At the DFT (r2SCAN) level, Ni3Ag2CuSn2 (Pmm2) shows a unit-cell edge length a of 4.172 Å, a b-axis lattice constant of 4.228 Å, a unit-cell edge length c of 6.701 Å, a density of 9.734 g cm⁻³, a mean nearest-neighbour (NN) spacing of 2.607 Å and a shortest Ag–X distance (X in the first shell) of 2.703 Å.
According to DFT (PBEsol), hexagonal La2O2S (P-3m1) (-2.4% uniaxial strain along [0001]) has a unit-cell edge length a of 4.045 Å, a unit-cell edge length c of 6.707 Å, a density of 5.974 g cm⁻³, a mean nearest-neighbour (NN) spacing of 2.486 Å, a shortest La–X distance (X in the first shell) of 2.360 Å and a longest La bond length in the first coordination shell of 2.414 Å. In the lab, unstrained La2O2S (P-3m1) shows a density of 5.87 g/cm³ (293 K). In the lab, unstrained La2O2S (hexagonal, P-3m1) shows a = 4.045 Å.
At the DFT (r2SCAN) level, YBCO (YBa2Cu3O7) shows a unit-cell edge length a of 3.811 Å, a b-axis lattice constant of 3.873 Å, a unit-cell edge length c of 11.64 Å, a density of 6.441 g cm⁻³, a mean nearest-neighbour (NN) spacing of 2.073 Å and a shortest O–X distance (X in the first shell) of 1.851 Å. When it is measured, a = 3.821, b = 3.885, c = 11.676 Å (diffraction, on the paper's own axes) and the density is 6.38 g/cm³ (300 K, oxygen content 7-y, X-ray density).
According to DFT (PBEsol), orthorhombic TiTa2Si6 (C222) has a unit-cell edge length a of 4.728 Å, a b-axis lattice constant of 8.219 Å, a unit-cell edge length c of 6.553 Å, a density of 7.541 g cm⁻³, a mean nearest-neighbour (NN) spacing of 2.554 Å and a shortest Ta–X distance (X in the first shell) of 2.603 Å.